{"compound": "monoclinic AlNbO4", "method": "RPBE", "calculated band gap [eV]": 3.69}
{"compound": "CuPH4", "space_group": "Cmmm", "system": "under 4 GPa", "method": "rev-vdW-DF2", "volume [Å³/atom]": 7.7}
{"compound": "Ge5Si", "space_group": "P-3m1", "method": "r2SCANh", "calculated smallest direct gap [eV]": 0.707}
{"compound": "hcp Lu", "method": "DFT (PBE)", "density of states within about 0.2 eV of the Fermi level [states/eV per atom]": 1.733, "mean Fermi velocity [10⁵ m/s]": 2.903}
{"compound": "TiN", "system": "ε_[001] = +1.5%, uniaxial", "experiment": "unstrained TiN (Fm-3m): volume 9.51 Å³/atom (diffraction)", "method": "DFT (PBE)", "volume [Å³/atom]": 9.7}
{"compound": "Hg2ZnTe3", "space_group": "C2", "method": "DFT (PBE)", "remark": "doubtful", "mean electronic relative permittivity": 13.13, "long-wavelength refractive index (mean over directions)": 3.624}
{"compound": "ordered ZnSe0.5Te0.5", "space_group": "R3m", "experiment": "ZnSe0.5Te0.5 (alloy, F-43m): band gap 2.3 eV", "method": "GW (G0W0@PBE)", "calculated smallest direct gap [eV]": 1.452}
{"compound": "Sc2O3", "space_group": "R3m", "experiment": "Sc2O3 (cubic, Ia-3): band gap 6.0 eV", "method": "GW (G0W0@PBE)", "calculated band gap [eV]": 4.87}
{"compound": "CuZn", "space_group": "R-3m", "method": "LAK", "density of states within about 0.2 eV of the Fermi level [states/eV per atom]": 0.257}
{"compound": "GaVO4", "space_group": "Cmmm", "method": "PET-MAD-S 1.6 (machine-learned potential)", "shear modulus (Hill average) [GPa]": 110.3, "Young's modulus (Hill average) [GPa]": 280.6}
{"compound": "NiFe", "space_group": "C2/m", "system": "ε_[001] = +0.8%, uniaxial", "experiment": "unstrained Fe0.5Ni0.5 (alloy, Fm-3m): ordered moment 2.54 μB (single crystal, for Fe, 300 K, disordered, neutron scattering)", "method": "DFT (PBE)", "density of states within about 0.2 eV of the Fermi level [states/eV per atom]": 0.872, "mean Fermi velocity [10⁵ m/s]": 3.023, "spin polarisation near the Fermi level [%]": -63.13, "largest spin moment on one atom [μB]": 2.631, "energy relative to the unstrained cell [meV/atom]": 0.498, "uniaxial stress, positive in tension [GPa]": 1.881}
{"compound": "ordered Ge0.2Si0.8C", "space_group": "Imm2", "system": "fixed SnSi4C5 cell", "method": "DFT (r2SCAN)", "hole mass (harmonic mean over directions) [m_e]": 0.517}